FeTaP2 [Pnma] by GGA-PBE → a 5.347 Å, lattice constant b 3.384 Å, length of lattice vector c 12.11 Å
LaYAl2O6 [I-42m] by GGA-PBEsol → mean atomic volume 10.4 A^3/atom
TiTa2NbO8 [Cmmm, orthorhombic] by GGA-PBE → calculated electronic band gap 0.00 eV
rhombohedral GeTe by PET-OMat-S (machine-learned potential) → mean atomic volume 28.3 A^3/atom; vs lab value: GeTe (Fm-3m): volume = 26.81 Å³/atom (diffraction)
Cd4SSeTe2 [Pm, monoclinic], external pressure of 2 GPa by Stillinger-Weber (force field) → mean atomic volume 28.8 A^3/atom
BaSrRu2O6 [P4/mmm, tetragonal], -3% biaxial strain parallel to (001) by DFT-LDA (remark: doubtful) → total magnetic moment per atom 0.00 μB per atom
Mg4SnSiO8 [F-43m, cubic] by r²SCAN → a 8.345 Å, crystal density 4.252 g/cc, mean nearest-neighbour (NN) spacing 1.867 Å
HfSn3S7Se [P3m1, trigonal], external pressure of 4.5 GPa by r2SCAN+rVV10 → calculated electronic band gap 0.77 eV
HfVSiGe [Pmm2, orthorhombic] by GGA-PBEsol → longest Hf bond length in the first coordination shell 2.976 Å
ScAlN2 [P4/mmm], +1% biaxial strain in the (110) plane by GGA-PBE → lowest optical phonon frequency at Γ (imaginary shown as negative) 44.99 cm^-1
ScGa2N3 [Imm2, orthorhombic] by GGA-PBEsol → crystal density 5.100 g/cc, mean nearest-neighbour (NN) spacing 1.970 Å, a 3.258 Å, lattice constant b 9.832 Å, length of lattice vector c 4.603 Å, mean distance between the scandium site and the 4 closest atoms 2.075 Å
monoclinic HfO2, -1.5% biaxial strain parallel to (100) by optB86b-vdW → electron band mass 1.57 m₀
ordered W0.5Mo0.5Si2 [Cmmm, orthorhombic], -3% biaxial strain parallel to (100) by DFT-LDA (remark: without LO-TO splitting) → highest phonon wavenumber at q = 0 (without LO–TO splitting) 499 cm^-1
NbMo3S8 [Pmm2, orthorhombic], +2.4% biaxial strain parallel to (010) by r2SCAN+D3(BJ) → average DOS within approximately ±0.4 eV of the Fermi level 0.214 states/eV per atom, strain energy per atom 16.66 meV atom⁻¹, half-trace of the in-plane stress tensor (compression negative) 6.154 GPa
hcp Zn [P63/mmc] by SCAN → mean atomic volume 14.5 A^3/atom; vs lab value: volume = 15.21 Å³/atom (diffraction)
Sb2S3 [P-3m1] by PBE0 → calculated lowest direct bandgap 1.354 eV; vs lab value: Sb2S3 (Pnma): smallest direct gap = 1.72 eV (single crystal, direct, optical absorption)
MnGa2O4 [Fd-3m, cubic] by vdW-DF-cx → largest on-site spin moment 4.484 μB; vs lab value: ordered moment = 3.6 μB (spinel, for Mn, Mn2+ on tetrahedral A sites, neutron diffraction)
gamma-MoC [P-6m2, hexagonal] by BLYP → lowest optical phonon frequency at Γ (imaginary shown as negative) 472.9 cm^-1
NaCu2 [Fd-3m, cubic] by DFT-LDA → B0 84 GPa
GaSe, isolated sheet, under an in-plane biaxial strain of +0.8% by MACE-MPA-0 (machine-learned potential) → lowest optical phonon frequency at Γ (imaginary shown as negative) 55.85 cm^-1
ordered Cd0.2Zn0.8O [I-4m2, tetragonal] by GGA-PBEsol → E_form -1.38 eV atom⁻¹
Au2InSn2Sb [P-4m2, tetragonal] by LAK (remark: doubtful) → average DOS within approximately ±0.2 eV of the Fermi level 0.403 states/eV per atom
rock-salt ZnO, -1% biaxial strain parallel to (111) by SevenNet-l3i5 (machine-learned potential) → mean atomic volume 10.1 A^3/atom; vs lab value: unstrained ZnO (P63mc): volume = 11.90 Å³/atom (293 K, diffraction)
gray As [R-3m, rhombohedral] by GGA-PBEsol → mean atomic volume 20.9 A^3/atom; vs lab value: volume = 21.53 Å³/atom (diffraction)